Simulation summary

YMoSn intermetallic (space group P4/nmm)
functional: HSE06 hybrid DFT
mean atomic volume: 22.3 Å³/atom

aluminum silicide (Al4Si) (space group I4/m)
functional: MACE-MPA-0 (machine-learned potential)
mean atomic volume: 15.8 Å³/atom

ordered Ge0.75Si0.25 (space group P-4m2)
functional: PET-OMat-S (machine-learned potential)
mean atomic volume: 22.9 Å³/atom

MgCdSSe (space group P3m1), +1% biaxial strain in the (0001) plane
functional: DFT (PBEsol)
mean atomic volume: 25.6 Å³/atom

CaAg4Zn2 intermetallic (space group I4/mmm)
functional: WC
mean atomic volume: 17.8 Å³/atom

silver thallium selenide (AgTlSe) (space group Pnma)
functional: r2SCAN meta-GGA
mean atomic volume: 24.8 Å³/atom
measured: volume = 25.11 Å³/atom (diffraction)

elemental ruthenium, -2% uniaxial strain along [1-100]
functional: HSE06 hybrid DFT
mean atomic volume: 13.0 Å³/atom
measured: unstrained Ru (P63/mmc): volume = 13.57 Å³/atom (diffraction)

FrAg3S2 (space group C2/m)
functional: r2SCAN meta-GGA
mean atomic volume: 32.5 Å³/atom

HgZn4S2Se3 (space group R3m)
functional: MACE-MPA-0 (machine-learned potential)
mean atomic volume: 23.6 Å³/atom

hafnium digermanide (space group Cmcm)
functional: MACE-MPA-0 (machine-learned potential)
mean atomic volume: 17.8 Å³/atom
measured: volume = 18.03 Å³/atom (diffraction)

TaMoW6 intermetallic (space group P4/mmm)
functional: MACE-MPA-0 (machine-learned potential)
mean atomic volume: 16.2 Å³/atom

ordered Mg0.75Zn0.25O (space group Pmm2)
functional: DFT (PBEsol)
mean atomic volume: 11.1 Å³/atom

ordered In2.5Ga0.5S4 (space group I-4), -2% uniaxial strain along [110]
functional: DFT (PBEsol)
mean atomic volume: 22.1 Å³/atom

Al2In2PAsSb2 (space group Fmm2)
functional: r2SCAN meta-GGA
mean atomic volume: 28.0 Å³/atom

barium hexafluorostannate (space group Fm-3m), -1.6% biaxial strain in the (001) plane
functional: HSE06 hybrid DFT
mean atomic volume: 23.0 Å³/atom

SrLi2SiTe4 (space group I-42m), +2.4% biaxial strain in the (001) plane
functional: HSE06 hybrid DFT
mean atomic volume: 30.7 Å³/atom

hafnium titanium sulfide (Hf2TiS6) (space group C2/m)
functional: r²SCAN+D3(BJ)
mean atomic volume: 21.3 Å³/atom

Mg2Zn2STe3 (space group Pmm2), +3% uniaxial strain along [100]
functional: r2SCAN meta-GGA
mean atomic volume: 28.7 Å³/atom

lead tungsten fluoride (PbWF6) (space group P312)
functional: SCAN+rVV10
mean atomic volume: 16.1 Å³/atom

rock-salt yttrium monoselenide
functional: HSE06 hybrid DFT
mean atomic volume: 23.6 Å³/atom
measured: volume = 23.76 Å³/atom (diffraction)

ordered Ru2Ge0.5Si0.5 (space group P4/mmm)
functional: DFT (PBEsol)
mean atomic volume: 14.9 Å³/atom

ZrIrCoAl intermetallic (space group F-43m)
functional: HISS
mean atomic volume: 15.2 Å³/atom

niobium diphosphide (space group P6/mmm)
functional: HSE06 hybrid DFT
mean atomic volume: 14.4 Å³/atom

magnesium yttrium carbide (MgY3C) (space group Pm-3m), +2% uniaxial strain along [110]
functional: DFT (PBEsol)
mean atomic volume: 24.2 Å³/atom

Zn4Sn3GeN8 (space group P1), at 15 GPa
functional: DFT (PBEsol)
mean atomic volume: 11.8 Å³/atom

PSeBr (space group R3m)
functional: r²SCAN+D3(BJ)
mean atomic volume: 23.9 Å³/atom

LaZr2Ni intermetallic (space group P4/mmm)
functional: BEEF-vdW
mean atomic volume: 22.4 Å³/atom

AlZr3Ti2 intermetallic (space group P4/mmm)
functional: r²SCAN+SOC
mean atomic volume: 20.1 Å³/atom

LiHfPtIn (space group F-43m)
functional: r2SCAN meta-GGA
mean atomic volume: 16.9 Å³/atom

NaIrF6 (space group R-3m)
functional: SevenNet-0 (machine-learned potential)
mean atomic volume: 14.4 Å³/atom

Ni3Zn3Al (space group R-3m)
functional: PET-OMat-S (machine-learned potential)
mean atomic volume: 13.4 Å³/atom

Ru5Al2 (space group R-3m)
functional: DFT (PBEsol)
mean atomic volume: 13.6 Å³/atom